SevenNet-0 (machine-learned potential) run on HfPtNi4 (F-43m) finished: formation energy = -0.56 eV per atom
HSE12 run on Po2Bi2S, free-standing 2D crystal finished: calculated smallest direct gap = 1.455 eV
DFT-LDA run on D022 titanium trialuminide finished: density of states within about 0.4 eV of the Fermi level = 0.464 states/eV per atom
HISS run on Sr2FeCuO4 (Amm2), SL with (m, n) = (1, 1) finished: net magnetic moment = 0.62 μB per atom
r²SCAN run on PtInSi (P4/nmm) finished: density of states within about 0.4 eV of the Fermi level = 0.308 states/eV per atom
r²SCAN run on rock-salt indium phosphide finished: Poisson's ratio (Hill average) = 0.290, longitudinal speed of sound in a polycrystal = 4.897 km/s, transverse speed of sound in a polycrystal = 2.665 km/s, elastic Debye temperature = 322.0 K [experiment: InP (F-43m): Poisson's ratio = 0.292 (isotropic average of measured elastic constants), longitudinal speed of sound = 5.13 km/s, Debye temperature = 425 K; InP (zincblende, F-43m): transverse speed of sound = 3.1 km/s (300 K)]
GGA-PBEsol run on ZrMnCoPb (F-43m) (remark: not the ground state; doubtful: the cells may be in different spin or electronic states, so their differences needn't come from the stated change) finished: volume = 16.3 Å³ per atom
r²SCAN run on NbAsP (P2/c), SL with (m, n) = (2, 2) finished: density = 6.427 g/cm³, mean distance to the nearest neighbour = 2.523 Å, lattice constant a = 7.693 Å, lattice constant b = 6.720 Å, lattice constant c = 9.119 Å, β of the conventional cell = 119.3 °
r²SCAN run on hafnium ditelluride (HfTe2) (P63mc) finished: volume = 32.9 Å³ per atom
r²SCAN run on Mg3ZnS2Te2 (Pmm2) finished: volume = 26.8 Å³ per atom
PET-OMAD-S (machine-learned potential) run on Hf2Nb2C2SeS (P3m1), SL with (m, n) = (2, 2) finished: shear modulus (Hill average) = 105.3 GPa, Young's modulus (Hill average) = 263.4 GPa, Poisson's ratio (Hill average) = 0.251, longitudinal speed of sound in a polycrystal = 5.683 km/s, transverse speed of sound in a polycrystal = 3.278 km/s, elastic Debye temperature = 445.8 K
HSE run on Gd2B3C2 (Cmmm) (remark: doubtful: it includes the strain energy of another functional's geometry) finished: formation energy = -0.49 eV per atom
DFT-LDA run on rock-salt SnTe (Fm-3m) finished: volume = 30.1 Å³ per atom [experiment: volume = 31.55 Å³/atom (diffraction)]
HSE run on CaMgNbN3 (C2) finished: volume = 13.9 Å³ per atom
MN15-L run on AlGaTe2 (P4/nmm), SL with (m, n) = (2, 2) finished: density of states within about 0.4 eV of the Fermi level = 0.403 states/eV per atom
HSEsol run on Hf3Nb3Sn2 (R32), SL with (m, n) = (1, 1) finished: calculated band gap = 0.00 eV
GGA-PBEsol run on BaCaCuZn4Ge3 (Pmm2), SL with (m, n) = (1, 1) finished: density of states within about 0.4 eV of the Fermi level = 0.323 states/eV per atom
HSE run on TaMoS3Se (Pmc21) finished: calculated band gap = 0.00 eV
HSE run on HfNbSe2Te2 (P3m1) finished: density of states within about 0.4 eV of the Fermi level = 0.366 states/eV per atom
TASK run on Al2NbVO8 (F-43m), SL with (m, n) = (1, 1) (remark: doubtful) finished: mean electron effective mass = 6.18 electron masses
GGA-PBEsol run on antiperovskite Sc3InC finished: calculated band gap = 0.00 eV
DFT-LDA run on beta-HgS (F-43m) finished: shear modulus (Hill average) = 15.95 GPa, Young's modulus (Hill average) = 44.31 GPa, elastic constant C11 = 77.81 GPa, elastic constant C12 = 61.26 GPa, elastic constant C44 = 24.69 GPa, Poisson's ratio (Hill average) = 0.389 [experiment: C11 = 81.3 GPa (β, 300 K), C12 = 62.2 GPa (cubic), C44 = 26.4 GPa (cubic)]
PET-OMat-S (machine-learned potential) run on Sr2Ni4GaGe (Pmm2), SL with (m, n) = (1, 1) finished: elastic Debye temperature = 253.9 K
PET-MAD-S 1.6 (machine-learned potential) run on Cd3Zn3Se2Te4 (Pm) finished: volume = 29.6 Å³ per atom